DFT results

Q: What does LDA+U give for FeSbO<sub>4</sub> (iron antimonate) in Cmmm, orthorhombic (+2.4% uniaxial strain parallel to [010])?
A: The total magnetic moment per atom is 0.00 μB/atom.

Q: What does PBE+rVV10L give for λ-manganese dioxide?
A: The total magnetic moment per atom is 1.00 μB/atom.

Q: What does WC give for Ag<sub>2</sub>MnSn in Fm-3m, cubic (at the lattice parameters of Ni<sub>2</sub>MnSn)?
A: The total magnetic moment per atom is 0.91 μB/atom.

Q: What does LAK give for Heusler TiNi<sub>2</sub>Ga (at the lattice parameters of TiNi<sub>2</sub>Al)?
A: The total magnetic moment per atom is 0.09 μB/atom.

Task: estimate the r²SCAN result for Li2Ni2F7 in Ima2.
Answer: total magnetic moment per atom 0.09 μB/atom

Task: estimate the PBEsol result for C14 Laves phase NbFe2 in P63/mmc (-3% biaxial strain in the (0001) plane) (remark: doubtful).
Answer: total magnetic moment per atom 0.17 μB/atom

Task: estimate the PBE result for Heusler MnCo<sub>2</sub>Si.
Answer: total magnetic moment per atom 1.25 μB/atom
Experimentally, it has a saturation moment per atom of 1.25 μB (Heusler L2_1, low temperature magnetometry).

Q: What does PBE give for Ce<sub>2</sub>O<sub>2</sub>Te (cerium oxytelluride) in I4/mmm, tetragonal?
A: The total magnetic moment per atom is 0.40 μB/atom.

Q: What does PBE give for Mo<sub>6</sub>CoSe<sub>8</sub> Chevrel phase?
A: The total magnetic moment per atom is 0.17 μB/atom.

Q: What does r²SCAN give for MnCoNi<sub>2</sub> in Pmmm, orthorhombic (-1% uniaxial strain parallel to [001])?
A: The total magnetic moment per atom is 0.00 μB/atom.

Q: What does PBEsol give for Mg<sub>3</sub>CoF<sub>8</sub> in Cmmm, orthorhombic?
A: The total magnetic moment per atom is 0.25 μB/atom.

Task: estimate the PBEsol result for LaMnRuSi2 in I-4m2 (+3% uniaxial strain along [100]).
Answer: total magnetic moment per atom 0.49 μB/atom

Task: estimate the PBEsol result for CrFe4B2Si in I4/mcm.
Answer: total magnetic moment per atom 0.74 μB/atom

Task: estimate the RPBE result for CoMn in Pm-3m, cubic.
Answer: total magnetic moment per atom 2.03 μB/atom

Task: estimate the PBEsol result for CoNiSi in F-43m (on the lattice of PtNiSi).
Answer: total magnetic moment per atom 0.56 μB/atom

Q: What does PBE+U give for Gd<sub>12</sub>Co<sub>4</sub>GaAl in Immm, orthorhombic?
A: The total magnetic moment per atom is 4.88 μB/atom.

Task: estimate the PBE result for Lu<sub>6</sub>Ni<sub>2</sub>Ga in Immm, orthorhombic.
Answer: total magnetic moment per atom 0.00 μB/atom

Q: What does PBEsol give for Fe3Co2Mn in P-3m1 (-1% biaxial strain in the (10-10) plane)?
A: The total magnetic moment per atom is 2.09 μB/atom.

Q: What does PBEsol give for Fe<sub>3</sub>Co<sub>2</sub>Ni<sub>7</sub> in Pmm2, orthorhombic ((001)-plane biaxial strain: +2.4%)?
A: The total magnetic moment per atom is 1.33 μB/atom.

Task: estimate the PBE result for MnCuZnAl in P4mm (+2.25% shear strain between [100] and [001]).
Answer: total magnetic moment per atom 0.60 μB/atom

Task: estimate the PBE result for Fe2GaSb in P21 (-1.6% biaxial strain in the (001) plane).
Answer: total magnetic moment per atom 0.62 μB/atom

Task: estimate the r²SCAN result for Ni7SnO12 in R-3.
Answer: total magnetic moment per atom 0.40 μB/atom

Task: estimate the PBE0 result for hexagonal perovskite rubidium nickel chloride.
Answer: total magnetic moment per atom 0.40 μB/atom

Task: estimate the TPSS result for NiAg in P4/mmm, tetragonal.
Answer: total magnetic moment per atom 0.16 μB/atom

Q: What does PBEsol give for Rb<sub>2</sub>LiMnF<sub>6</sub> in Fm-3m, cubic?
A: The total magnetic moment per atom is 0.40 μB/atom.

Task: estimate the LDA result for PtCoNi<sub>2</sub>B<sub>2</sub> in Fmm2, orthorhombic.
Answer: total magnetic moment per atom 0.13 μB/atom

Task: estimate the PW91 result for Mn<sub>2</sub>CoNi in Pmmm, orthorhombic (at p = 4 GPa).
Answer: total magnetic moment per atom 0.00 μB/atom

Q: What does r²SCAN+rVV10 give for MoVS<sub>2</sub>Se<sub>2</sub> in P3m1, trigonal ((0001)-plane biaxial strain: +2.4%)?
A: The total magnetic moment per atom is 0.17 μB/atom.

Task: estimate the PBE result for Mn<sub>3</sub>FeP<sub>8</sub> in P2/m, monoclinic.
Answer: total magnetic moment per atom 0.25 μB/atom

Task: estimate the PBEsol result for CoRuCuAl in I-4m2 (on the lattice of CoNiCuAl).
Answer: total magnetic moment per atom 0.28 μB/atom

Q: What does PBE give for Mo<sub>2</sub>NiP in C2/m, monoclinic?
A: The total magnetic moment per atom is 0.00 μB/atom.

Q: What does HSE06 give for Ba2NaRuO6 in Fm-3m?
A: The total magnetic moment per atom is 0.10 μB/atom.